DFT-HSE06 predicts that LiRuO2 (Pnnm) has a largest sphere-integrated Ru moment magnitude of 0.24 μB.
DFT-HSE06 gives Tl2NiMn2O6 (R-3) a largest sphere-integrated Mn moment magnitude of 2.69 μB and a largest sphere-integrated Ni moment magnitude of 1.64 μB.
DFT-HSE06 predicts that CsNaFeBr<sub>4</sub> (cesium sodium iron bromide) (P-1) has a largest sphere-integrated Fe moment magnitude of 3.52 μB.
DFT-HSE06 predicts that C12H16Br4CuN2 (P-1) has a largest sphere-integrated Cu moment magnitude of 0.60 μB.
DFT-HSE06 gives Ag2NbF8 (C2/m) a largest sphere-integrated Ag moment magnitude of 0.32 μB and a largest sphere-integrated F moment magnitude of 0.16 μB.
DFT-HSE06 predicts that AgPdBr<sub>4</sub> (silver palladium bromide) (C2/c) has a largest sphere-integrated Pd moment magnitude of 0.53 μB and a largest sphere-integrated Br moment magnitude of 0.15 μB.
DFT-HSE06 predicts that Magnéli phase Ti<sub>7</sub>O<sub>13</sub> has a largest sphere-integrated Ti moment magnitude of 0.61 μB.
DFT-HSE06 gives KCuHfF7 (Cmcm) a largest sphere-integrated Cu moment magnitude of 0.82 μB.
DFT-HSE06 gives C<sub>10</sub>H<sub>14</sub>CuN<sub>4</sub>O<sub>12</sub> (P-1) a largest sphere-integrated Cu moment magnitude of 0.76 μB.
DFT-HSE06 predicts that CrIrSbO<sub>6</sub> (P4<sub>2</sub>nm) has a largest sphere-integrated Cr moment magnitude of 2.43 μB and a largest sphere-integrated Ir moment magnitude of 0.48 μB.
DFT-HSE06 predicts that Mg(BF<sub>4</sub>)<sub>3</sub> (P6<sub>3</sub>/m) has a largest sphere-integrated F moment magnitude of 0.14 μB.
DFT-HSE06 gives Cs3Rh2O4 (Cmcm) a largest sphere-integrated Rh moment magnitude of 0.90 μB and a largest sphere-integrated O moment magnitude of 0.23 μB.
DFT-HSE06 gives Sr2CrSbO6 (I4/m) a largest sphere-integrated Cr moment magnitude of 2.45 μB. When Sr2CrSbO6 (P-1) is measured, the ordered moment is 2.368 μB (for Cr, 2 K, neutron powder diffraction).
DFT-HSE06 predicts that CsFePO4·6H2O (P1) has a largest sphere-integrated Fe moment magnitude of 3.52 μB.
DFT-HSE06 predicts that Na<sub>4</sub>Y<sub>3</sub>TiS<sub>8</sub> (sodium yttrium titanium sulfide) (R-3m) has a largest sphere-integrated Ti moment magnitude of 0.85 μB.
DFT-HSE06 gives TlWF<sub>6</sub> (thallium tungsten fluoride) (P-1) a largest sphere-integrated W moment magnitude of 0.44 μB.
DFT-HSE06 predicts that α-manganese dioxide has a largest sphere-integrated Mn moment magnitude of 2.61 μB. Measurements on MnO2 (rutile, P42/mnm) find an ordered moment of 2.34 μB (for Mn, neutron scattering).
DFT-HSE06 predicts that Ba<sub>2</sub>MgMo<sub>4</sub>O<sub>10</sub>(SeO<sub>3</sub>)<sub>4</sub> (P1) has a largest sphere-integrated Mo moment magnitude of 0.41 μB.
DFT-HSE06 gives BaMnF4 (I41/amd) a largest sphere-integrated Mn moment magnitude of 4.08 μB. Experimentally, BaMnF4 (phase not stated) has an ordered moment of 4.8 μB (for Mn, low-temperature antiferromagnetic phase, moment in ab plane 9 degrees from b).
DFT-HSE06 predicts that CrTcF<sub>6</sub> (chromium technetium fluoride) (C2/m) has a largest sphere-integrated Cr moment magnitude of 2.46 μB and a largest sphere-integrated Tc moment magnitude of 1.24 μB.
DFT-HSE06 gives CuCdCr<sub>4</sub>O<sub>8</sub> (copper cadmium chromium oxide) (I-4m2) a largest sphere-integrated Cr moment magnitude of 2.45 μB and a largest sphere-integrated Cu moment magnitude of 0.76 μB.
DFT-HSE06 gives Mg<sub>2</sub>V<sub>3</sub>O<sub>8</sub> (magnesium vanadium oxide) (C2/m) a largest sphere-integrated V moment magnitude of 0.79 μB.
DFT-HSE06 gives LiLa<sub>2</sub>Fe<sub>2</sub>Po<sub>2</sub>O<sub>12</sub> (P3) a largest sphere-integrated Fe moment magnitude of 4.08 μB, a largest sphere-integrated Po moment magnitude of 0.10 μB and a largest sphere-integrated O moment magnitude of 0.10 μB.
DFT-HSE06 gives NaCd(CO<sub>3</sub>)<sub>2</sub> (C2/c) a largest sphere-integrated O moment magnitude of 0.13 μB.